We ran PBE+U on Mn4Fe3AgO12 (space group Im-3) and found that its formation energy is -1.57 eV/atom. When Cd3F2Br2Cl2 (space group Fmmm) (+2% uniaxial strain along [010]) is calculated with PBEsol, the lattice constant a is 8.454 Å, the lattice constant b is 10.78 Å, the lattice constant c is 11.20 Å, the density is 3.943 g/cm³, the mean distance to the nearest neighbour is 2.364 Å and the shortest distance from F to its first shell of neighbours is 2.114 Å. When an atomically thin sheet of MnFeBr4 (uniaxial strain εyy = +4%, y in-plane and ⊥ shortest lattice vector) is calculated with RPBE, the work function is 4.88 eV. We ran PBEsol on monoclinic Ge2Sb2Se2Te3 (space group Cm) (-1.2% biaxial strain parallel to (001)) and found that its longest distance from Sb to its first shell of neighbours is 3.092 Å and its strain normal to the (001) plane is 0.632 %. When rhombohedral Al2PAs (space group R3m) (biaxially strained by +2.4% in the (0001) plane, cell otherwise fixed) is calculated with LDA, the energy relative to the unstrained cell is 14.69 meV/atom and the mean in-plane stress, positive in tension is 4.407 GPa. We ran MACE-MPA-0 (machine-learned potential) on orthorhombic Gd2EuO3 (space group Imm2) and found that its shear modulus (Hill average) is 32.00 GPa and its Young's modulus (Hill average) is 84.40 GPa. When trigonal CdZnS2 (space group P3m1) is calculated with PBEsol, the lattice constant a is 3.940 Å, the lattice constant c is 6.535 Å, the density is 4.573 g/cm³ and the mean distance to the nearest neighbour is 2.374 Å. We ran LAK on Ba2TiZrO6 (space group P4/mmm) (+2% uniaxial strain along [100]) and found that its electron effective mass is 0.70 m_e. We ran SevenNet-l3i5 (machine-learned potential) on monoclinic Hf3Zr3O2 (space group C2) (biaxially strained by +2% in the (001) plane, cell otherwise fixed) and found that its energy relative to the unstrained cell is 11.97 meV/atom and its mean in-plane stress, positive in tension is 5.042 GPa. When trigonal Se (space group P3_121) (-0.75% biaxial strain parallel to (0001)) is calculated with PBE+D3, the calculated band gap is 0.51 eV. In the lab, unstrained Se (P3121) shows a band gap of 1.8 eV (298 K). We ran LDA on orthorhombic CuGaSe2 (space group Pmn2_1) (-1% biaxial strain parallel to (100)) and found that its volume is 20.9 Å³/atom. Measurements on unstrained CuGaSe2 (I-42d) find a volume of 21.76 Å³/atom (293 K, diffraction). When fluorite-type CoSi2 (-1% biaxial strain parallel to (001)) is calculated with GFN1-xTB (tight binding), the volume is 13.6 Å³/atom. Measurements on unstrained CoSi2 (Fm-3m) find a volume of 12.87 Å³/atom (diffraction). We ran r2SCAN on PdAu3 (space group I4/mmm) (-0.75% uniaxial strain along [001]) and found that its mean transverse strain is 0.366 %. We ran MACE-MPA-0+D3(BJ) (machine-learned potential) on trigonal Ba2SrTi3O9 (space group P-3m1) and found that its shear modulus (Hill average) is 111.8 GPa, its Young's modulus (Hill average) is 278.0 GPa, its elastic constant C11 is 336.7 GPa, its elastic constant C12 is 107.1 GPa, its elastic constant C13 is 98.79 GPa and its elastic constant C33 is 341.9 GPa. When cubic Cs2GeCl6 (space group Fm-3m) (biaxially strained by -2.25% in the (001) plane, cell otherwise fixed) is calculated with PBE0@PBE, the calculated smallest direct gap is 4.137 eV. We ran PET-OMAD-S (machine-learned potential) on orthorhombic Ta2O5 (space group Cmmm) (-1.5% biaxial strain parallel to (001)) and found that its energy relative to the unstrained cell is 11.60 meV/atom and its mean in-plane stress, positive in tension is -9.372 GPa.